1. CaZnBr$_{2}$ in R-3m: DFT-PBEsol computed band gap 2.16 eV
2. scheelite-type scandium orthovanadate in I4$_{1}$/a: mBJ computed band gap 3.27 eV; vs experimental value: ScVO4 (I41/amd): optical gap 3.49 eV (77 K, lowest band of the luminescence excitation spectrum)
3. Y$_{3}$LuB$_{4}$ in Cm, +0.8% biaxial strain in the (001) plane: r2SCAN+SOC computed band gap 0.00 eV
4. Pb$_{4}$Se$_{3}$Te in Cmmm: DFT-PBEsol (remark: doubtful: the gap is so narrow that the bands may be crossed or inverted) computed band gap 0.05 eV
5. beta-elemental tin in I4$_{1}$/amd, +1% uniaxial strain along [001], other dimensions held: LDA+SOC computed band gap 0.00 eV; vs experimental value: unstrained Sn (I41/amd): band gap 0 eV (a metal, no gap)
6. AlN in R3m, -0.8% uniaxial strain along [0001]: DSH computed band gap 6.18 eV; vs experimental value: unstrained AlN (hexagonal): band gap 6.1 eV (single crystal, 6 K, m-plane crystal, exciton energy plus estimated 71 meV binding energy, polarized reflection)
7. CuHg$_{2}$BS$_{4}$ in I-4, +1.5% uniaxial strain along [100]: HSE12s computed band gap 1.33 eV
8. Ge2S3 in R-3: DFT-HSE06 computed band gap 0.84 eV
9. Pb$_{4}$Se$_{3}$S in Pm-3m: DFT-PBEsol (remark: doubtful: the gap is so narrow that the bands may be crossed or inverted) computed band gap 0.04 eV
10. half-Heusler ZrRhSb: DFT-HSE06 computed band gap 1.54 eV
11. Mg3Al2Se6 in R3: DFT-HSE06 computed band gap 3.12 eV
12. B$_{2}$NP in P-4m2, -2% uniaxial strain along [001]: HSE03 computed band gap 1.07 eV
13. GaIn$_{2}$BP$_{4}$ in Amm2: DFT-r2SCAN computed band gap 0.52 eV
14. PdFe8 in I4/mmm: DFT-PBEsol computed band gap 0.00 eV
15. Sr2PbO4 in P21/m, on the lattice of Sr2GeO4: DFT-HSE06 computed band gap 3.47 eV; vs experimental value: Sr2PbO4 (Pbam): optical gap 1.75 eV (roughly, at room temperature, by diffuse reflectance, on a powder)
16. Hf$_{2}$TiN$_{2}$ in R-3m: r2SCAN+rVV10 computed band gap 0.00 eV
17. LaTa$_{2}$Ru$_{3}$ in P4/mmm: DFT-HSE06 computed band gap 0.00 eV
18. Mg$_{3}$BeS$_{4}$ in R-3m: r2SCAN+D4 computed band gap 2.82 eV
19. TaVMoP3 in Cm: DFT-PBEsol computed band gap 0.00 eV
20. RuCu$_{2}$Al in F-43m: AM05 computed band gap 0.00 eV
21. In$_{5}$GaAl$_{2}$O$_{12}$ in P1: TM computed band gap 1.95 eV
22. MgB$_{2}$GeN$_{4}$ in I-42m, at 16 GPa: M06-2X computed band gap 7.44 eV
23. Ca$_{2}$AlNO$_{2}$ in Cmc2$_{1}$: DFT (LDA) computed band gap 2.46 eV
24. TiSnPtS$_{6}$ in R3, +2.4% biaxial strain in the (0001) plane, other dimensions held: r2SCAN+D3(BJ) computed band gap 0.65 eV
25. Cd$_{2}$MgSSe$_{2}$ in P3m1: SCAN+rVV10 computed band gap 1.40 eV
26. ScAs3Se6 in R3m, on the lattice of ScSb3Se6: GW (G₀W₀@PBEsol) computed band gap 0.66 eV
27. KCs$_{2}$P in Fm-3m: DFT-HSE06 computed band gap 0.93 eV
28. Sc$_{3}$In$_{2}$Al$_{2}$N$_{7}$ in R-3m, -1% biaxial strain in the (0001) plane: DFT-HSE06 computed band gap 1.65 eV
29. InAl3P2As2 in P-4m2, +2% uniaxial strain along [110], other dimensions held: DFT-PBEsol computed band gap 1.19 eV
30. SrBiPO$_{6}$ in P312, on the lattice of BaBiPO6: DD-RSH-CAM computed band gap 4.29 eV
31. AlBiSbInO$_{6}$ in R3, at 2 GPa: DFT-HSE06 computed band gap 4.31 eV
32. ZrZnGa in C2/m, on the lattice of ZrAuGa: DFT-HSE06 computed band gap 0.00 eV